crystal; symmetry; system; measured; method; volume per atom [Å^3/atom]
tetragonal TiZr2Al; No. 139; -; -; r2SCAN meta-GGA; 19.7
CaO; -; under biaxial strain of +0.8% in the (111) plane; unstrained CaO (Fm-3m): volume 13.92 Å³/atom (300 K, diffraction); SevenNet-l3i5 (machine-learned potential); 14.4
hexagonal NbRuGe; No. 187; -; -; SCAN; 15.2
trigonal BaRhAsO6; No. 149; -; -; optPBE-vdW; 14.7
monoclinic NiPtTe10; No. 12; -; -; DFT-LDA; 27.0
monoclinic Cs2Ga2SeTe3; No. 5; -; -; r2SCAN+D3(BJ)+SOC; 37.4
alpha-GaTe; -; -; volume 29.94 Å³/atom (diffraction); rVV10; 31.4
monoclinic NaLiSrBr4; No. 8; -; -; r2SCAN meta-GGA; 31.5
monoclinic Hf2ZrTi3N6; No. 12; +1.6% uniaxial strain parallel to [100]; -; DFT (PBEsol); 10.5
tetragonal Pb2HgSnTe4; No. 99; -; -; DFT (PBEsol); 31.2
rhombohedral Ga3B2NP4; No. 160; -; -; HSE03; 14.9
CaZr2Co2; I4/mmm; -; -; r2SCAN+rVV10; 19.6
tetragonal GeP; -; -; GeP (C2/m): volume 20.75 Å³/atom (90 K, diffraction); r2SCAN+rVV10; 17.8
tetragonal Nb4N5; No. 87; -; volume 11.28 Å³/atom (diffraction); r2SCAN meta-GGA; 11.3
monoclinic SnPt2S2Te2Se2; No. 8; -; -; rVV10; 24.1
monoclinic CaBi2SO3; No. 8; -; -; SevenNet-0 (machine-learned potential); 21.4
FrCs3Br4; Cmmm; -; -; DFT (PBEsol); 47.3
YVO4; I41/amd; +0.5% uniaxial strain along [001]; unstrained YVO4 (I41/amd): volume 13.28 Å³/atom (diffraction); DFT (PBEsol); 13.2
tetragonal Ca2AgAlS4; No. 121; -; -; r2SCAN+D3(BJ); 25.5
BaPdHgIn; R3m; -; -; HSEsol; 28.0
RbNaGe2H6; Pm; -; -; DFT (PBEsol); 16.0
orthorhombic MoPt2; No. 71; -; volume 14.77 Å³/atom (diffraction); r2SCAN+SOC; 15.1
V2Fe3Al; P4/mmm; -; -; MACE-MPA-0 (machine-learned potential); 11.8
Pt3Ru3GeSi2; P-62m; -; -; r2SCAN meta-GGA; 14.3